Formula, Space group, Case, Theory, Calculated band gap [eV], measured
strontium cerium nitride (SrCeN2), No. 166, -, DFT-r2SCAN, 1.42, -
rubidium lithium bromide (RbLi2Br3), No. 71, -, r2SCAN+rVV10, 4.95, -
ScTeBr, Pmmn, -, r2SCAN+D4, 0.85, -
Sr-Ca-Au-Bi compound SrCaAu2Bi, No. 38, -, DFT-r2SCAN, 0.00, -
PaOS, No. 129, -, DFT-r2SCAN, 0.30, -
Sr2OF2, No. 164, -, DFT-r2SCAN, 4.86, -
MoB2O6, No. 8, -, DFT-HSE06, 4.29, -
HgIBr, Cmc21, -, DFT-HSE06, 2.90, "HgIBr (alloy, Cmc21): band gap 2.7 eV (approximate absorption edge from UV-vis diffuse reflectance)"
SiHCl, No. 11, -, DFT-HSE06, 3.21, -
mercury cadmium selenide (HgCd3Se4), No. 12, -, DD-r2SCANH with spin-orbit coupling, 2.23, -
Mg-Cd compound MgCd2, No. 62, no spin, DFT-r2SCAN, 0.00, -
strontium monohydride (SrH), No. 129, -, vdW-DF3-opt2, 0.00, -